Computed values

Formula, Symmetry, Case, Method, Result, expt.
layered LiRhO2, -, +0.8% [11-20] uniaxial strain, PBEsol, Hill shear modulus 50.83 GPa; modulus of elasticity (Hill average) 134.8 GPa; strain energy 0.329 meV per atom; uniaxial normal stress (compression negative) 1.536 GPa; ν_VRH 0.326, -
tetragonal TaNbN (tantalum niobium nitride), "P4/nmm, #129", -, PET-OMAD-S (machine-learned potential), Hill shear modulus 95.54 GPa; modulus of elasticity (Hill average) 252.2 GPa; C11 365.8 GPa; C12 230.8 GPa; C13 142.6 GPa; C33 349.3 GPa, -
tetragonal Ga2AlAs2Sb, "I-4m2, #119", -, MACE-MPA-0 (machine-learned potential), Hill shear modulus 29.12 GPa; modulus of elasticity (Hill average) 74.95 GPa; C11 102.1 GPa; C12 21.19 GPa; C13 48.31 GPa; C33 90.26 GPa, -
trigonal TiW3Al2C2 (titanium tungsten aluminum carbide), "P3m1, #156", -, PET-OMat-S (machine-learned potential), Hill shear modulus 100.8 GPa; modulus of elasticity (Hill average) 255.9 GPa; C11 299.3 GPa; C12 91.92 GPa; C13 145.0 GPa; C33 304.8 GPa, -
tetragonal YAg2 intermetallic, "I4/mmm, #139", -, PET-OMAD-S (machine-learned potential), Hill shear modulus 33.95 GPa; modulus of elasticity (Hill average) 89.69 GPa; C11 103.0 GPa; C12 76.26 GPa; C13 61.99 GPa; C33 148.6 GPa, -
Ta3W3Al2, R32, -, EAM (force field), Hill shear modulus 83.07 GPa; modulus of elasticity (Hill average) 220.7 GPa; C11 322.7 GPa; C12 151.0 GPa; C13 172.5 GPa; C33 288.8 GPa, -
chalcopyrite CuInSe2, I-42d, -, PET-OMAD-S (machine-learned potential), Hill shear modulus 19.99 GPa; modulus of elasticity (Hill average) 54.00 GPa; C11 74.34 GPa; C12 51.98 GPa; C13 53.20 GPa; C33 76.37 GPa, "shear modulus = 21.81 GPa (polycrystal, 295 K, from pulse-echo speeds of sound), Young's modulus = 68.8 GPa (chalcopyrite, ultrasound)"
rock salt potassium bromide, -, -, PBEsol, Hill shear modulus 8.32 GPa; modulus of elasticity (Hill average) 21.28 GPa; C12 4.79 GPa; C44 4.95 GPa; ν_VRH 0.279, "shear modulus = 7.2 GPa (rocksalt), Young's modulus = 27 GPa, C12 = 5.8 GPa (NaCl type, single crystal, 298 K, adiabatic), C44 = 5.07 GPa (NaCl structure, single crystal, 298 K, adiabatic, ultrasonic), Poisson's ratio = 0.282 (isotropic average of measured elastic constants)"
hexagonal HfZrN2 (hafnium zirconium nitride), "P-6m2, #187", -, PET-OMAD-S (machine-learned potential), Hill shear modulus 149.3 GPa; modulus of elasticity (Hill average) 369.8 GPa; C11 444.8 GPa; C12 148.9 GPa; C13 119.5 GPa; C33 458.1 GPa, -
rhombohedral ZnGeN2 (zinc germanium nitride), "R-3m, #166", -, PET-MAD-S 1.6+D3(BJ) (machine-learned potential), Hill shear modulus 111.2 GPa; modulus of elasticity (Hill average) 286.4 GPa; C11 459.9 GPa; C12 153.4 GPa; C13 90.70 GPa; C33 445.4 GPa, -
tetragonal RhIrAl2 intermetallic, "P4/mmm, #123", -, PET-OMAD-S (machine-learned potential), Hill shear modulus 107.1 GPa; modulus of elasticity (Hill average) 274.3 GPa; C11 328.8 GPa; C12 148.5 GPa; C13 150.2 GPa; C33 320.4 GPa, -
tetragonal NbP (niobium phosphide), "I41md, #109", under 6 GPa, PBEsol, Hill shear modulus 120.5 GPa; modulus of elasticity (Hill average) 307.3 GPa; C11 380.8 GPa; C12 193.3 GPa; C13 156.5 GPa; C33 301.1 GPa, "NbP (tetragonal non-centrosymmetric, I41md) at ambient pressure: C11 = 350 GPa (single crystal, 77 K, ultrasound pulse-echo); NbP (tetragonal, I41md) at ambient pressure: C33 = 280 GPa (1.8 K, ultrasound pulse-echo with density)"